When Al2As3Ga4P3 (P-4m2, #115) (+4.5% uniaxial strain along [100]) is calculated with GGA-PBEsol, the strain energy per atom is 15.11 meV atom⁻¹ and the longitudinal stress in uniaxial tension (+) or compression (−) is 4.908 GPa.
We ran WC+SOC on In2LaPd4 (I4/mmm, #139) and found that its computed electronic band gap is 0.0 eV.
We ran r²SCAN on MgScIrPb (F-43m) and found that its mean atomic volume is 19 Å3/atom.
We ran HSE on Ca2AuMg (P4/mmm) and found that its formation enthalpy is -0.3 eV per atom.
When AlCsSe2 (Ama2, #40) (on the lattice of CsAlTe2) is calculated with r²SCAN, the lowest zone-centre optic mode frequency (negative when imaginary) is 11.78 cm^-1, the mean high-frequency relative permittivity is 3.000 and the orientationally averaged refractive index in the long-wavelength limit is 1.732.
We ran SCAN+rVV10 on Al6As5GaP2 (R3m, #160) and found that its hole conductivity effective mass (directional harmonic mean) is 0.264 m0.
We ran SCAN on BaHfIrAl (F-43m) and found that its strong-absorption onset (α = 10 μm⁻¹) is 0.918 eV, its reflectance R at λ = 589 nm is 61.62 %, its 589 nm refractive index is 4.632, its Im(ñ) at 589 nm is 4.069, its 193 nm refractive index is 1.690 and its Im(ñ) at 193 nm is 2.534.
When MgZrTiO5 (Cmc21) (at 2 GPa) is calculated with HISS, the computed min. direct gap is 5.952 eV.
We ran GGA-PBEsol on VCo3Al2 (P4/mmm) (-1.2% uniaxial strain along [001]) and found that its net magnetic moment μ is 0.4 μB per atom.
We ran SCAN on Al2BLaRu2 (P4/mmm, #123) and found that its mean atomic volume is 17 Å3/atom. Experiment gives Al2BLaRu2 (P4/mmm) a volume of 16.73 Å³/atom (295 K, diffraction).
When MgOScY2 (P4/mmm, #123) is calculated with GGA-PBEsol, the bulk elastic modulus is 78 GPa.
When BaSiTe3 (P-1, #2) is calculated with r²SCAN+D4 (remark: doubtful), the electron band mass is 0.91 m0.
When Pd2Tl3 (P-3m1, #164) is calculated with r²SCAN, the lowest zone-centre optic mode frequency (negative when imaginary) is 57.34 cm^-1.
We ran EAM (force field) on AgPd5 (P4/mmm, #123) and found that its mean atomic volume is 15 Å3/atom.
When CoMn2Zn (P4mm, #99) is calculated with PBEsol+DMFT, the computed electronic band gap is 0.0 eV.
We ran PET-OMat-S (machine-learned potential) on HfPtNiGa (P-6m2) and found that its elastic constant C44 is 56.87 GPa, its isotropic Poisson ratio (VRH) is 0.342, its aggregate compressional wave velocity V_P is 4.332 km/s, its transverse elastic wave velocity in the polycrystal is 2.125 km/s and its elastic Debye temperature θ_D is 282.0 K.
We ran optB88-vdW on C2N2NiSSe (Cm, #8) and found that its formation enthalpy is 0.2 eV per atom.
We ran r²SCAN on PdRb2SSe (Imm2, #44) (remark: without LO-TO splitting) and found that its highest Γ-point phonon frequency is 305 cm^-1.
When Ge2O8SiSn (Imm2, #44) is calculated with GGA-PBEsol, the formation enthalpy is -1.9 eV per atom.
When Co6SiGe (Fm-3m) is calculated with HSE, the density of states within about 0.4 eV of the Fermi energy is 0.262 states/eV per atom, the DOS spin polarization near E_F is -1.26 %, the maximum zone-centre phonon frequency ω_max of the modelled cell is 334.9 cm^-1, the maximum atom-resolved spin moment is 1.791 Bohr magnetons and the ΔE_mix vs. Pm-3m Co3Ge and Pm-3m Co3Si is 5.048 meV atom⁻¹.
We ran r²SCAN+D4 on BeBr2Cl2Cu2 (Fmm2, #42) (remark: doubtful: it includes the strain energy of another functional's geometry) and found that its formation enthalpy is -0.9 eV per atom.
When CaF6He2Ti (Fm-3m, #225) is calculated with GGA-PBEsol, the lowest zone-centre optic mode frequency (negative when imaginary) is 49.28 cm^-1, the mean high-frequency relative permittivity is 2.198, the orientationally averaged refractive index in the long-wavelength limit is 1.482 and the extraordinary minus ordinary refractive index is 0.000.
We ran HSE on B2 AuMg (Pm-3m) (+2.25% biaxial strain in the (001) plane, other dimensions held) (remark: without LO-TO splitting) and found that its highest Γ-point phonon frequency is 177 cm^-1.
We ran r²SCAN on PbS3Sn2 (Immm, #71) and found that its mean atomic volume is 25 Å3/atom.
When γ-O2Te (P2_12_12_1, #19) (-2.4% uniaxial strain along [100]) is calculated with revPBE0, the computed electronic band gap is 5.0 eV. Measurements on unstrained O2Te (P41212) find a band gap of 3.58 eV (powder, 295 K, diffuse reflectance).
We ran DFT-LDA on C2GeSi2Sn5 (Cm, #8) and found that its mean atomic volume is 21 Å3/atom.
When B6Ni5Pt (Cm, #8) is calculated with r²SCAN, the mean atomic volume is 9 Å3/atom.
We ran rev-vdW-DF2 on AuCa4Cu3Ga2 (Cm, #8) (+2% biaxial strain in the (001) plane, other dimensions held) and found that its computed electronic band gap is 0.0 eV.
When rhombohedral CNi3 is calculated with PET-OMAD-S (machine-learned potential) (remark: without LO-TO splitting), the highest Γ-point phonon frequency is 707 cm^-1.
When HfCu2 (P6/mmm) (+2.25% biaxial strain in the (0001) plane, other dimensions held) is calculated with HSEsol (remark: doubtful), the strain energy per atom is 16.08 meV atom⁻¹.
When Ag2B2SSeTe2 (C2, #5) is calculated with r²SCAN, the electron band mass is 0.25 m0.
When wulfenite (PbMoO4) (I41/a) is calculated with DFT-LDA, the mean atomic volume is 14 Å3/atom. In experiments on PbMoO4 (I41/a), the volume is 14.90 Å³/atom (diffraction).